{"formula": "NiAs-type BaO", "sg": "P63/mmc", "case": "+1% biaxial strain in the (0001) plane", "xc": "PBE+SOC", "energy relative to the unstrained cell [meV/atom]": 2.120, "mean in-plane stress, positive in tension [GPa]": 1.595}
{"formula": "SiO2", "sg": "Pna2_1", "experiment": "SiO2 (P3121): volume 12.62 Å³/atom (diffraction)", "xc": "PBE", "volume [Å³/atom]": 15.6}
{"formula": "NaBe2Ge2", "sg": "P4/nmm", "case": "on the lattice of CaBe2Ge2", "xc": "WC", "density of states within about 0.2 eV of the Fermi level [states/eV per atom]": 0.293}
{"formula": "InGaPSb", "sg": "P3m1", "case": "+1.2% biaxial strain parallel to (0001)", "xc": "PBEsol", "lowest optical phonon at the zone centre (negative if imaginary) [cm⁻¹]": 43.28}
{"formula": "BeCdSi2P4", "sg": "I-4", "xc": "LDA", "calculated smallest direct gap [eV]": 1.362}
{"formula": "AlGaP2", "sg": "P-4m2", "case": "-1.5% uniaxial strain along [110]", "xc": "PET-OMAD-S (machine-learned potential)", "volume [Å³/atom]": 20.2}
{"formula": "RbSrCoO3", "sg": "Cmce", "xc": "r2SCAN", "largest spin moment on one atom [μB]": 2.810}
{"formula": "AuGaSTe", "sg": "R3m", "xc": "PBE+D3(BJ)", "volume [Å³/atom]": 25.5}
{"formula": "Au", "experiment": "volume 16.88 Å³/atom (293 K, diffraction)", "xc": "PBE", "volume [Å³/atom]": 18.2}
{"formula": "PtPdSi", "sg": "P3m1", "xc": "TPSS", "remark": "doubtful: it includes the strain energy of another functional's geometry", "formation energy [eV/atom]": -0.59}
{"formula": "Pd2GeAl", "sg": "C222", "xc": "PBEsol", "formation energy [eV/atom]": -0.44}
{"formula": "LaLuCO", "sg": "R3m", "case": "+1.5% uniaxial strain along [0001]", "xc": "r2SCAN", "volume [Å³/atom]": 16.7}
{"formula": "ordered GaSe0.5S0.5", "case": "2D sheet", "xc": "HSE06@PBE", "calculated smallest direct gap [eV]": 2.921}
{"formula": "TiSiGe", "sg": "C2/m", "case": "+2.4% biaxial strain parallel to (001)", "xc": "PBEsol", "density of states within about 0.4 eV of the Fermi level [states/eV per atom]": 0.374, "energy relative to the unstrained cell [meV/atom]": 11.70, "mean in-plane stress, positive in tension [GPa]": 5.370}
{"formula": "YAlN2", "sg": "P3m1", "xc": "PBE0", "calculated smallest direct gap [eV]": 4.298}
{"formula": "ZrVS4", "sg": "P-3m1", "case": "+1% equibiaxial strain in (0001), other strain components zero", "xc": "PBE+D3(BJ)", "largest spin moment on one atom [μB]": 1.033, "energy relative to the unstrained cell [meV/atom]": 1.986, "mean in-plane stress, positive in tension [GPa]": 1.588}
{"formula": "AuBiNCl", "sg": "R3m", "xc": "LDA", "volume [Å³/atom]": 18.7}
{"formula": "2H-Si", "xc": "PBE", "lowest optical phonon at the zone centre (negative if imaginary) [cm⁻¹]": 102.4}
{"formula": "LiFeO2", "sg": "P63mc", "case": "+0.75% biaxial strain in the (0001) plane", "xc": "MACE-MPA-0 (machine-learned potential)", "remark": "not the ground state", "volume [Å³/atom]": 10.0}
{"formula": "gray tin (Sn)", "case": "uniaxial strain ∥ [001]: +1.6%", "experiment": "unstrained Sn (Fd-3m): volume 34.19 Å³/atom (diffraction)", "xc": "PBEsol", "volume [Å³/atom]": 34.9}
{"formula": "TaWCo6", "sg": "P-6m2", "case": "-3.6% biaxial strain parallel to (11-20)", "xc": "PBEsol", "density of states within about 0.2 eV of the Fermi level [states/eV per atom]": 0.889, "energy relative to the unstrained cell [meV/atom]": 54.88}
{"formula": "TaVN2", "sg": "P3m1", "xc": "TPSS", "density of states within about 0.2 eV of the Fermi level [states/eV per atom]": 0.402, "mean Fermi velocity [10⁵ m/s]": 2.605}
{"formula": "ordered Hf0.5Zr0.5O2", "sg": "Pc", "xc": "PBEsol", "remark": "doubtful", "hole mass (harmonic mean over directions) [m_e]": 2.640}
{"formula": "HfRuC", "sg": "P-62m", "xc": "BLYP", "remark": "doubtful: it includes the strain energy of another functional's geometry", "formation energy [eV/atom]": -0.28}
{"formula": "In2Al2SbPAs2", "sg": "P1", "case": "P1 order with 56% unlike pairs", "xc": "PBE", "energy relative to the Pm order [meV/atom]": 2.205}
{"formula": "Hf2ZrSiO8", "sg": "Pm", "xc": "PBEsol", "volume [Å³/atom]": 10.9}
{"formula": "Hg4Cr2As3I3", "sg": "Pm", "case": "+1.5% equibiaxial strain in (100), other strain components zero", "xc": "PBEsol", "magnetic moment [μB/atom]": 0.66}
{"formula": "tetragonal perovskite SrRuO3", "sg": "I4/mcm", "case": "uniaxial strain ∥ [100]: -2.4%", "experiment": "unstrained SrRuO3 (Pnma): volume 12.08 Å³/atom (diffraction)", "xc": "r2SCAN", "volume [Å³/atom]": 12.1}
{"formula": "LiAg2H6", "sg": "P321", "case": "+3% equibiaxial strain in (10-10), other strain components zero", "xc": "PBEsol", "mean distance to the nearest neighbour [Å]": 1.833, "shortest distance from H to its first shell of neighbours [Å]": 1.803, "longest distance from H to its first shell of neighbours [Å]": 1.988}
{"formula": "1T-TiSe2", "sg": "P-3m1", "experiment": "plasma energy 0.992 eV (single crystal, in the basal plane, 300 K, Drude-Lorentz fit to infrared reflectance)", "xc": "PBE+D3(BJ)", "density of states within about 0.2 eV of the Fermi level [states/eV per atom]": 0.317, "mean Fermi velocity [10⁵ m/s]": 4.190, "Drude plasma energy (mean over directions) [eV]": 2.805, "Drude plasma energy (in the basal plane) [eV]": 3.095, "resistivity times mean free path, ρλ (mean over directions) [10⁻¹⁶ Ω m²]": 30.41, "resistivity times mean free path, ρλ (in the basal plane) [10⁻¹⁶ Ω m²]": 25.13}
{"formula": "ordered CdS0.5Se0.5", "sg": "R3m", "xc": "LDA", "lowest optical phonon at the zone centre (negative if imaginary) [cm⁻¹]": 35.23}
{"formula": "TlAlH4", "sg": "I4/mcm", "case": "+4.5% equibiaxial strain in (001), other strain components zero", "xc": "CHGNet 0.3.0 (machine-learned potential)", "energy relative to the unstrained cell [meV/atom]": 7.537, "mean in-plane stress, positive in tension [GPa]": 2.247}